Computed values

[DFT-r2SCAN] Ag3Cd2 (No. 71), -4.5% strain along [001], no Poisson relaxation (remark: without LO-TO splitting): highest Γ-point phonon frequency = 156 cm⁻¹
[DFT-PBEsol] AlGa4N5 (No. 160): static dielectric constant = 10.1
[r2SCAN0] In2N4ScY (No. 10), +2.4% biaxial (001) strain at constant perpendicular cell length: computed direct gap E_g,dir = 3.704 eV
[r2SCAN+D3(BJ)] NbS2 (No. 166): unit-cell edge length a = 3.370 Å, unit-cell edge length c = 18.11 Å, calculated density = 4.392 g/cm3, average nearest-neighbor distance = 2.473 Å, min. Nb–1NN distance = 2.473 Å, longest center-to-vertex distance in the Nb coordination polyhedron = 2.473 Å; vs experiment: NbS2 (phase not stated): density 4.6 g/cm³
[DFT (LDA)] Hf2InN (No. 194): N(E) within ~0.2 eV of E_F = 0.360 states/eV per atom
[r2SCAN+SOC] Hg4Se5TeZn2 (No. 156), +2% (10-10) biaxial strain: mean atomic volume = 28.5 Å^3/atom
[HSE06+D3(BJ)] Bi2SSb2SeTe4 (No. 8), -2% uniaxial strain parallel to [001]: computed direct gap E_g,dir = 0.811 eV
[DFT-r2SCAN] NSn (No. 189): minimum optical phonon frequency ω_min at the Γ point (imaginary modes negative) = 72.34 cm⁻¹
[vdW-DF2] BiOSbSe2 (No. 36) (remark: doubtful: it relaxed to a cell whose proportions differ from the given one's by over 8%): electron effective mass = 0.28 m₀
[DFT-HSE06] HfO4Ti (No. 109), +1.2% uniaxial strain parallel to [001]: ⟨ε_⊥⟩ = -0.394 %
[DFT-HSE06] NiRh4 (No. 87): N(E) within ~0.2 eV of E_F = 0.998 states/eV per atom
[BEEF-vdW] LiYPdGe (F-43m): second-order elastic constant C44 = 48.64 GPa, polycrystalline Poisson's ratio ν (Hill average) = 0.321, isotropic aggregate V_P = 4.449 km/s, transverse elastic wave velocity in the polycrystal = 2.284 km/s, θ_D from the mean sound velocity = 292.8 K
[DFT-PBEsol] O8ScSi2Ta (No. 82): mean atomic volume = 9.3 Å^3/atom
[revTPSS] Ca2LiNTe (No. 123): enthalpy of formation = -1.15 eV/atom
[LDA (VWN)] CoMnSe2 (No. 115) (remark: doubtful): net magnetic moment μ = 0.31 μB/atom
[DFT-PBEsol] NOSrY (No. 123): bulk modulus = 128 GPa
[PET-OMAD-S (machine-learned potential)] B2Ta2V (No. 127): second-order elastic constant C44 = 192.3 GPa, polycrystalline Poisson's ratio ν (Hill average) = 0.221, isotropic aggregate V_P = 6.170 km/s, transverse elastic wave velocity in the polycrystal = 3.692 km/s, θ_D from the mean sound velocity = 540.0 K
[DFT-HSE06] Ga5IrLa (No. 123): minimum optical phonon frequency ω_min at the Γ point (imaginary modes negative) = 74.08 cm⁻¹
[PET-OMAD-S (machine-learned potential)] AuRu2Y3 (No. 123), +3% uniaxial strain parallel to [100]: minimum optical phonon frequency ω_min at the Γ point (imaginary modes negative) = 56.06 cm⁻¹
[DFT-PBEsol] Si3Sn (No. 12): enthalpy of formation = 0.12 eV/atom
[DFT-HSE06] K3O4V (No. 121), +2% biaxial (001) strain at constant perpendicular cell length: computed direct gap E_g,dir = 5.098 eV
[DFT-PBEsol] GaInO7Zn4 (No. 194), +3% strain along [1-100], no Poisson relaxation (remark: doubtful): direction-averaged optical dielectric constant = 4.917, n_∞ (orientational average) = 2.217
[DFT-HSE06] orthorhombic tridymite (SiO2) (C2221), +0.5% biaxial strain in the (001) plane: mean atomic volume = 15.7 Å^3/atom; vs experiment: unstrained SiO2 (C2221): volume 15.08 Å³/atom (diffraction)
[DFT-HSE06] Au (Fm-3m), +3% uniaxial strain along [001]: mean atomic volume = 17.6 Å^3/atom; vs experiment: unstrained Au (Fm-3m): volume 16.96 Å³/atom (diffraction)